First-principles data

Task: estimate the DFT-r2SCAN result for Ca1 Fe2 O4 in P2/m.
Answer: volume per atom 12 Å³ per atom

Task: estimate the r²SCAN+rVV10 with independent particles and G0W0's gap result for K5 Na1 P2 in P-6m2 (gap: G0W0, wavelength: 589, thickness: 500).
Answer: polarization anisotropy of the absorption onset 0.10 eV, linear absorption coefficient at a wavelength of 589 nm 9.90 per μm, maximum theoretical power conversion efficiency (PCE) of a solar absorber layer 500 nm thick 23.0 % and independent-particle electronic dielectric constant 5.68

Task: estimate the DFT-HSE06 result for CrO3 in Ama2.
Answer: volume per atom 18 Å³ per atom

Task: estimate the DFT-r2SCAN result for Nb1 Rh1 Sb1 in F-43m.
Answer: largest atomic magnetic moment 0.69 μB, magnetization 0.19 T, magnitude of the spin polarization at the Fermi level 85 % and energy gain of the FM state over the most stable alternative spin configuration 49 meV per magnetic atom

Q: What does DFT-r2SCAN give for Cu5 F14 in P-1?
A: The E$_{form}$ is -1.7 eV atom⁻¹.

Task: estimate the DD-r²SCANH with spin-orbit coupling result for Ge1 K2 O3 in Cmc2$_{1}$.
Answer: calculated energy band gap 7.2 eV

Task: estimate the r²SCAN+D4 result for Ag1 O4 S1 in P-1.
Answer: calculated energy band gap 0.6 eV

Task: estimate the r²SCAN+rVV10 result for Hg1 Sn1 Te4 Tl2 in I-42m.
Answer: volume per atom 33 Å³ per atom
As measured, it has a volume of 31.54 Å³/atom (175 K, diffraction).

Task: estimate the DFT-r2SCAN result for Ce1 Ga1 Ni4 in Cmmm.
Answer: volume per atom 14 Å³ per atom

Q: What does r²SCAN+rVV10 give for Br1 I4 K4 Rb1 in I4/m?
A: The E$_{form}$ is -1.7 eV atom⁻¹.

Q: What does the learned potential PET-MAD, at its own relaxed structure and not DFT's give for F2 Hf1 O1 in Ima2?
A: The average atomic volume calculated with a machine-learning force field (MLFF) is 16.80 Å³ per atom, the ML-potential formation energy E$_{form}$ is -3.925 eV atom⁻¹ and the energy above competing phases from a machine-learned potential is 65 meV atom⁻¹.

Q: What does r²SCAN+rVV10 give for Cl6 Cs2 Na1 V1 in Fm-3m (remark: the magnetic order is undecided)?
A: The magnetic moment per atom is 0.2 μB per atom.